DFT results

Be3MgO4 [Pm]; DFT-LDA; enthalpy of formation: -2.94 eV/atom
FeSi-type ruthenium monosilicide; GGA-PBEsol; crystallographic density Dx: 8.314 g cm⁻³; mean nearest-neighbor separation: 2.380 Å; a-axis lattice constant: 4.690 Å; average nearest-neighbor distance at the 7-coordinate Ru site: 2.520 Å [measured: density 8.25 g/cm³ (FeSi type), a = 4.706 Å]
Ir2Si2Tl [P-3m1]; TPSS (remark: doubtful: it includes the strain energy of another functional's geometry); enthalpy of formation: 0.03 eV/atom
CsVRe2O8 [P-3m1]; PBE+U; enthalpy of formation: -2.19 eV/atom
MoTi [Pm-3m]; r²SCAN; crystallographic density Dx: 7.621 g cm⁻³; mean nearest-neighbor separation: 2.730 Å; a-axis lattice constant: 3.153 Å; minimum nearest-neighbour distance for Mo: 2.730 Å
ordered W0.75Mo0.25S0.5Se1.5 [Pm]; MACE-MPA-0+D3(BJ) (machine-learned potential); V/N: 20.0 Å³/atom
tantalum monocarbide (TaC) [R3m]; rev-vdW-DF2; V/N: 12.9 Å³/atom [measured: TaC (Fm-3m): volume 11.04 Å³/atom (diffraction)]
CoMnPdPt [Pmmm], -1.6% axial strain in the [010] direction; DFT-LDA; N(E) within ~0.4 eV of EF: 1.222 states/eV per atom; largest atomic spin magnetic moment: 3.343 μ_B
matlockite-type BrFSr [P4/nmm], -2% axial strain in the [110] direction; r²SCAN; me*: 0.52 mₑ
MoWSb2 [P-3m1]; MACE-MPA-0 (machine-learned potential); softest optical mode frequency at q = 0 (negative if unstable): 20.19 cm-1
ordered InAs0.5P0.5 [P-4m2], (001) in-plane biaxial strain of +2.4%; r²SCAN; E(ε) − E(0): 7.942 meV per atom; avg. in-plane stress (+ = tension): 1.911 GPa
titania (TiO2) [P4_2/nmc]; SCAN; enthalpy of formation: -3.27 eV/atom [measured: TiO2 (rutile, P42/mnm): formation enthalpy -944 kJ/mol (298 K)]
low-cristobalite AlPO4 [C2221]; GGA-PBEsol; energy per atom referenced to the P3221 structure: -1.10 meV per atom
MgCdTe2 [R3m], +0.75% biaxial strain in the (0001) plane; GLLB-SC; directionally averaged hole effective mass (harmonic mean): 0.314 mₑ
magnesium metagermanate (MgGeO3) [C2/m], (001) in-plane biaxial strain of +1%; revPBE+D3(BJ); directionally averaged hole effective mass (harmonic mean): 3.056 mₑ
Co3Pd [P-6m2]; GGA-PBE; magnetic moment per atom: 1.35 μ_B/atom
CNZr2 [R-3m], (0001) in-plane biaxial strain of +0.75%; r²SCAN; computed band gap: 0.00 eV
ordered Hf0.75Ti0.25W2 [R3m], -0.8% axial strain in the [0001] direction; GGA-PBEsol; N(E) within ~0.4 eV of EF: 0.476 states/eV per atom; E(ε) − E(0): 1.044 meV per atom; uniaxial stress (tension positive): -2.276 GPa
NTiW [P3m1]; GGA-PBEsol; enthalpy of formation: -0.92 eV/atom
O8Si3Ti [C2/m]; GGA-PBEsol (remark: doubtful: it includes the strain energy of another functional's geometry); enthalpy of formation: -2.76 eV/atom
CsCl-type RuTi, +2.4% axial strain in the [110] direction; PET-OMat-S (machine-learned potential) (remark: without LO-TO splitting); top zone-centre optical mode: 217 cm-1
Ge2Ni3SiTi3 [P-6]; MACE-MPA-0 (machine-learned potential); C44: 109.3 GPa; Poisson's ratio (Voigt–Reuss–Hill average): 0.294; vL (polycrystal): 6.190 km/s; polycrystalline shear wave velocity: 3.344 km/s; Debye temperature (elastic): 463.6 K
CsF6KSn [P3m1], in the unit cell of CsRbSnF6; r²SCAN; computed direct band gap: 6.406 eV
tantalum(IV) sulfide (TaS2), ultrathin sheet; GGA-PBEsol; electron work function: 5.98 eV